DFT results

When LaLuTa2O8 [C2, No. 5] (-2.4% biaxial strain in the (100) plane) is calculated with PBEsol, the volume is 12 Å3/atom. We ran PBEsol on InGa5Al2N8 [I-4m2, No. 119] and found that its volume is 12 Å3/atom. We ran PET-MAD-S 1.6 (machine-learned potential) on Hf4TiC2N3 [R3m, No. 160] and found that its volume is 12 Å3/atom. We ran GFN1-xTB (tight binding) on TiMo2PtS8 [P3m1, No. 156] (+2% biaxial strain in the (0001) plane) (remark: doubtful: it relaxed to a cell whose proportions differ from the given one's by over 8%) and found that its volume is 18 Å3/atom. When NiPdRh4S8 [F-43m, No. 216] (+1.2% biaxial strain in the (001) plane) is calculated with PET-OMat-S (machine-learned potential), the volume is 17 Å3/atom. We ran PET-OMat-S (machine-learned potential) on FeCoPt2 [Fm-3m, No. 225] (remark: not the ground state) and found that its volume is 14 Å3/atom. We ran r2SCAN on CdZnSSe [P3m1] (-0.75% biaxial strain in the (0001) plane) and found that its volume is 24 Å3/atom. We ran SevenNet-0 (machine-learned potential) on zinc sulphide [P3m1, No. 156] (-2.4% uniaxial strain along [0001]) and found that its volume is 20 Å3/atom. As measured, unstrained ZnS (8-layer polytype, P63mc) has a volume of 19.71 Å³/atom (diffraction). We ran PBEsol on Pb2Hg3S5 [I-4m2, No. 119] (-3% biaxial strain in the (001) plane) and found that its volume is 28 Å3/atom. We ran PBEsol on Ta3NbC4 [Cmmm] and found that its volume is 11 Å3/atom. When In3Al2P5 [I-4m2, No. 119] (-1% biaxial strain in the (001) plane) is calculated with PBEsol, the volume is 23 Å3/atom. We ran PBE on In2AlP3 [P3m1, No. 156] (-1.6% uniaxial strain along [0001]) and found that its volume is 24 Å3/atom. We ran PBEsol on Zr2CN [Imma, No. 74] and found that its volume is 12 Å3/atom. We ran PET-MAD-S 1.6 (machine-learned potential) on Li2Ca4ZnCd [R-3m, No. 166] and found that its volume is 28 Å3/atom. When PtTe2 [Pa-3] is calculated with PET-OMat-S (machine-learned potential), the volume is 25 Å3/atom. As measured, PtTe2 (P-3m1) has a volume of 24.43 Å³/atom (diffraction). We ran PET-OMat-S+D3(BJ) (machine-learned potential) on CaTe2 [Pa-3, No. 205] and found that its volume is 35 Å3/atom. When Ba2ZrTiO6 [Pmm2, No. 25] (at 2 GPa) is calculated with PBE, the volume is 14 Å3/atom. We ran r2SCAN on CaY2Ta2O9 [I4/mmm, No. 139] (at 4 GPa) and found that its volume is 13 Å3/atom. When MnCoCl2Br2 [C2/m, No. 12] is calculated with LDA (remark: not the ground state), the volume is 20 Å3/atom. When magnesium germanium nitride [P3m1, No. 156] (-0.8% uniaxial strain along [0001]) is calculated with PBE+D3, the volume is 12 Å3/atom. We ran LDA on MgZn4S5 [R3m, No. 160] (+2% biaxial strain in the (0001) plane) and found that its volume is 20 Å3/atom. We ran r2SCAN on GaAlN2 [P3m1] and found that its volume is 11 Å3/atom. We ran LDA on CdCrSe2 [R3m, No. 160] and found that its volume is 25 Å3/atom. When SbNbCSn [P3m1] (at 0.5 GPa) is calculated with MACE-MPA-0 (machine-learned potential) (remark: doubtful: it relaxed to a cell whose proportions differ from the given one's by over 8%), the volume is 20 Å3/atom. We ran PBEsol on nitratine (NaNO3) [R-3c] and found that its volume is 12 Å3/atom. Experimentally, it has a volume of 12.28 Å³/atom (diffraction). When Ta5Mo3 [R32, No. 155] is calculated with r2SCAN, the volume is 17 Å3/atom. When VNiGeSi [Pm, No. 6] is calculated with SevenNet-0 (machine-learned potential), the volume is 14 Å3/atom. We ran PBE+D3(BJ) on HfSnS2Te2 [P3m1] (-0.5% biaxial strain in the (0001) plane) and found that its volume is 26 Å3/atom. When Ag5InSn2 [Pmm2, No. 25] (+2.4% biaxial strain in the (010) plane) is calculated with PBE, the volume is 21 Å3/atom. When 3R-lithium titanium disulfide [R-3m, No. 166] is calculated with PET-OMat-S (machine-learned potential), the volume is 16 Å3/atom. Experiment gives LiTiS2 (P-3m1) a volume of 16.03 Å³/atom (diffraction). When BST50 [Imm2, No. 44] is calculated with rigid-ion Morse (force field) (remark: doubtful), the volume is 12 Å3/atom. When 2H-zinc(II) selenide is calculated with PBEsol, the volume is 23 Å3/atom. In experiments on it, the volume is 22.39 Å³/atom (diffraction).